Simulation summary

| Formula | Symmetry | System | Functional | Remark | Result | lab value |
|---|---|---|---|---|---|---|
| full-Heusler Co2FeAl | - | - | DFT (r2SCAN) | - | DOS within ~0.4 eV of EF 0.347 states/eV per atom; spin polarisation near the Fermi level 5.27 %; maximum local spin moment 2.905 Bohr magnetons | CoFe0.5Al0.5 (Pm-3m): ordered moment = 2.68 μB (film, 10 nm, for Fe, 300 K, XMCD sum rules) |
| Zr3TaS8 | R-3m | 2D sheet, N = 3 layers | r2SCAN+D3(BJ) | - | workfunction 5.3 eV | - |
| Ag4Cd2Si2SeSTe6 | P1 | - | hybrid DFT (HSE06) | - | theoretical band gap 1.0 eV | - |
| Ti3Pd4In2(0001) surface | P-3m1 | thickness t = 8.5 Å | PBEsol+DMFT | - | largest lasting magnetic moment of any d shell in the paramagnetic regime 0.467 Bohr magnetons; largest instantaneous d-shell magnetic moment 1.713 Bohr magnetons; ratio of the quasiparticle effective mass to the band mass 1.348 | - |
| ordered In0.5Al0.5Se | Cc | S_Se center (site 2 of 2), on 1 of 16 sublattice sites | PET-MAD-S 1.6 (machine-learned potential) | - | substitutional energy -0.4 eV | - |
| TiPt7 | C2/m | - | optB88-vdW | - | DOS within ~0.4 eV of EF 0.843 states/eV per atom | - |
| Sr2CuO3 | Immm | - | DFT (PBEsol) | doubtful: it relaxed to a cell whose proportions differ from the given one's by over 8% | DOS within ~0.4 eV of EF 0.137 states/eV per atom | - |
| Th3P4-type Gd3S4 | - | - | DFT (PBEsol) | - | DOS within ~0.4 eV of EF 1.985 states/eV per atom; spin polarisation near the Fermi level -86.15 %; maximum local spin moment 6.729 Bohr magnetons | - |
| MgS | P4_2/mnm | - | DFT (r2SCAN) | - | mean atomic volume 24 Å³/atom | MgS (Fm-3m): volume = 17.61 Å³/atom (diffraction) |
| ZnIr2Sn2 | P-3m1 | - | r2SCAN-L | - | DOS within ~0.4 eV of EF 0.403 states/eV per atom | - |
| AuSn3Sb | P21/c | - | HSEsol | - | DOS within ~0.4 eV of EF 0.337 states/eV per atom | - |
| As2O3 | C2 | 2D sheet, 1 monolayer | rVV10 | - | theoretical Eg (direct) 4.225 eV | bulk As2O3 (monoclinic, P21/c): band gap = 4.0 eV |
| weberite-type Ag2CoAlF7 | - | O_F center (next to 2 Co), on 1 of 28 sublattice sites | DFT (r2SCAN) | doubtful: the cell isn't fully relaxed | substitutional energy 2.0 eV | - |
| Zn3N2 | Ia-3 | - | r2SCAN+rVV10 | - | theoretical HOMO-LUMO energy gap ΔEHL 0.112 eV | - |
| Cu2ZnSnSe4 | I-42m | - | hybrid DFT (HSE06) | - | theoretical HOMO-LUMO energy gap ΔEHL 0.640 eV | - |
| In2Al6AsSb7 | P3m1 | neutral Sb_In center (next to 3 As and 1 Sb), 48 atoms/cell | DFT (r2SCAN) | - | mean outward relaxation of the nearest neighbours around the defect 0.133 Å; displacement d_max of the most displaced host atom 0.156 Å | - |
| MgCd2Zn3Te6 | Pmm2 | Se_Te center (site 3 of 6), on 1 of 12 sublattice sites | DFT (r2SCAN) | - | a 4.425 Å; length of lattice vector b 4.429 Å; unit-cell edge length c 18.98 Å; avg. dopant–NN distance (4 neighbors) 2.526 Å; per-atom volume change ΔV/V0 -1.760 % | - |
| CaIr2In7 | I4/mmm | neutral V_In center (12-fold site), 30 atoms/cell | DFT (PBEsol) | - | DOS within ~0.4 eV of EF 0.537 states/eV per atom | - |
| V3AlN | Cmcm | - | hybrid DFT (HSE06) | - | DOS within ~0.4 eV of EF 0.493 states/eV per atom | - |
| ScAu2Zn | Fm-3m | Nb_Sc center, dopant: Nb, 12.5% | hybrid DFT (HSE06) | - | DOS within ~0.4 eV of EF 0.384 states/eV per atom | - |
| Ca2InGa3Al4 | P-4m2 | neutral V_Ga center (4-fold site), 40-atom supercell, referenced to the pure elements | DFT (r2SCAN) | - | E_form 0.7 eV | - |
| SnSSe | F-43m | (001) surface, 10.6 Å film | HISS | - | theoretical Eg (direct) 1.506 eV | - |
| Au2BrI | P42cm | sheet, 1 layer | HSE06+D3(BJ) | doubtful | ionization potential 5.4 eV | - |
| IrIn(100) surface | C2/m | thickness t = 17.4 Å | MS-PBEl | doubtful: it includes the strain energy of another functional's geometry | E_surf 1.9 J m⁻² | - |